{"formula": "ScGaAl2N4", "sg": "P3m1", "case": "-0.5% uniaxial strain along [0001]", "xc": "PBEsol", "remark": "without LO-TO splitting", "highest optical phonon frequency at Γ [cm^-1]": 761}
{"formula": "TiTeSe4", "sg": "C2/m", "xc": "rVV10", "remark": "without LO-TO splitting", "highest optical phonon frequency at Γ [cm^-1]": 238}
{"formula": "ordered LiIn0.5Ga0.5Te2", "sg": "I-4", "case": "at p = 8 GPa", "xc": "r2SCAN", "remark": "without LO-TO splitting", "highest optical phonon frequency at Γ [cm^-1]": 483}
{"formula": "TiSnO4", "sg": "I-4m2", "xc": "PBEsol", "remark": "without LO-TO splitting", "highest optical phonon frequency at Γ [cm^-1]": 760}
{"formula": "Sn2O3", "sg": "C2/m", "xc": "r2SCAN+D3(BJ)", "remark": "without LO-TO splitting", "highest optical phonon frequency at Γ [cm^-1]": 687}
{"formula": "scandium(III) selenide (Sc2Se3)", "sg": "P2_1/m", "xc": "PBEsol", "remark": "without LO-TO splitting", "highest optical phonon frequency at Γ [cm^-1]": 308}
{"formula": "Lu4O", "sg": "Pm-3m", "xc": "PET-OMAD-S (machine-learned potential)", "remark": "without LO-TO splitting", "highest optical phonon frequency at Γ [cm^-1]": 304}
{"formula": "InGa2PSb2", "sg": "I-4m2", "xc": "PBEsol", "remark": "without LO-TO splitting", "highest optical phonon frequency at Γ [cm^-1]": 303}
{"formula": "Al2STe2", "sg": "I4_1md", "xc": "LDA", "remark": "without LO-TO splitting", "highest optical phonon frequency at Γ [cm^-1]": 470}
{"formula": "YZrBi", "sg": "P4/nmm", "xc": "optB88-vdW", "remark": "without LO-TO splitting", "highest optical phonon frequency at Γ [cm^-1]": 206}
{"formula": "ScZrN", "sg": "P-6m2", "case": "under biaxial strain of +1.5% in the (11-20) plane, other dimensions fixed", "xc": "PBEsol", "remark": "without LO-TO splitting", "highest optical phonon frequency at Γ [cm^-1]": 541}
{"formula": "PbCdSn2Se4", "sg": "C2/m", "xc": "PET-OMat-S (machine-learned potential)", "remark": "without LO-TO splitting", "highest optical phonon frequency at Γ [cm^-1]": 143}
{"formula": "AlGa2N3", "sg": "Imm2", "xc": "r2SCAN", "remark": "without LO-TO splitting", "highest optical phonon frequency at Γ [cm^-1]": 718}
{"formula": "SrCa2LaRh", "sg": "P4/mmm", "xc": "PET-OMat-S (machine-learned potential)", "remark": "without LO-TO splitting", "highest optical phonon frequency at Γ [cm^-1]": 193}
{"formula": "Pb3GeO", "sg": "Imma", "xc": "HSE06", "remark": "without LO-TO splitting", "highest optical phonon frequency at Γ [cm^-1]": 293}
{"formula": "ordered Pd2Ge0.5Si0.5", "sg": "P4/mmm", "xc": "HSE06", "remark": "without LO-TO splitting", "highest optical phonon frequency at Γ [cm^-1]": 360}
{"formula": "CsCdCl3", "sg": "P63/mmc", "case": "on the lattice of FrCdCl3", "xc": "PBEsol", "remark": "without LO-TO splitting", "highest optical phonon frequency at Γ [cm^-1]": 246}
{"formula": "silica (SiO2)", "sg": "P2_1/c", "case": "-1.6% (001) biaxial strain", "xc": "PBEsol", "remark": "without LO-TO splitting", "highest optical phonon frequency at Γ [cm^-1]": 1190, "measured": "unstrained SiO2 (rutile (stishovite), P42/mnm): highest zone-centre phonon = 967 cm⁻¹ (Raman scattering)"}
{"formula": "SnPb5S6", "sg": "P-31m", "xc": "PBEsol", "remark": "without LO-TO splitting", "highest optical phonon frequency at Γ [cm^-1]": 238}
{"formula": "BSeCl", "sg": "Amm2", "case": "ε = +2% along [010], all other strain components zero", "xc": "HSE06+D3", "remark": "without LO-TO splitting", "highest optical phonon frequency at Γ [cm^-1]": 1014}
{"formula": "V3Mo2Ru", "sg": "P4/mmm", "xc": "PBEsol", "remark": "without LO-TO splitting", "highest optical phonon frequency at Γ [cm^-1]": 312}
{"formula": "CaZnF5", "sg": "C2/c", "xc": "PBEsol", "remark": "without LO-TO splitting", "highest optical phonon frequency at Γ [cm^-1]": 555}
{"formula": "Rh2Ga2Ge", "sg": "P-3m1", "case": "fixed Co2Ga2Ge cell", "xc": "r2SCAN", "remark": "without LO-TO splitting", "highest optical phonon frequency at Γ [cm^-1]": 329}
{"formula": "zinc blende aluminum nitride", "case": "+1.5% strain applied along the [111] axis", "xc": "PBEsol", "remark": "without LO-TO splitting", "highest optical phonon frequency at Γ [cm^-1]": 646, "measured": "AlN (F-43m): highest zone-centre phonon = 646 cm⁻¹ (film, infrared spectroscopic ellipsometry)"}
{"formula": "ZrAuGa", "sg": "C2/m", "xc": "PBEsol", "remark": "without LO-TO splitting", "highest optical phonon frequency at Γ [cm^-1]": 236}
{"formula": "Cu2Co2PtNi", "sg": "P4/mmm", "case": "+1% biaxial strain in the (001) plane", "xc": "SevenNet-l3i5 (machine-learned potential)", "remark": "without LO-TO splitting", "highest optical phonon frequency at Γ [cm^-1]": 304}
{"formula": "Mo3Cu", "sg": "P2/m", "xc": "HSE06", "remark": "without LO-TO splitting", "highest optical phonon frequency at Γ [cm^-1]": 241}
{"formula": "diamond cubic tin", "xc": "GFN1-xTB (tight binding)", "remark": "without LO-TO splitting", "highest optical phonon frequency at Γ [cm^-1]": 213, "measured": "Sn (diamond cubic (alpha-Sn), Fd-3m): highest zone-centre phonon = 198 cm⁻¹ (film, 300 K, Raman spectroscopy)"}
{"formula": "Ba2MnTeO6", "sg": "Fm-3m", "xc": "PBE0", "remark": "not the ground state; without LO-TO splitting", "highest optical phonon frequency at Γ [cm^-1]": 718}
{"formula": "Be3Zn2Se2Te3", "sg": "R3m", "xc": "PBEsol", "remark": "without LO-TO splitting", "highest optical phonon frequency at Γ [cm^-1]": 526}
{"formula": "stannite Cu2MnSnS4", "sg": "I-42m", "case": "+1.5% biaxial strain in the (110) plane", "xc": "PBEsol", "remark": "without LO-TO splitting", "highest optical phonon frequency at Γ [cm^-1]": 322}
{"formula": "Cd3BeS2Te2", "sg": "R3m", "xc": "PET-OMAD-S (machine-learned potential)", "remark": "without LO-TO splitting", "highest optical phonon frequency at Γ [cm^-1]": 571}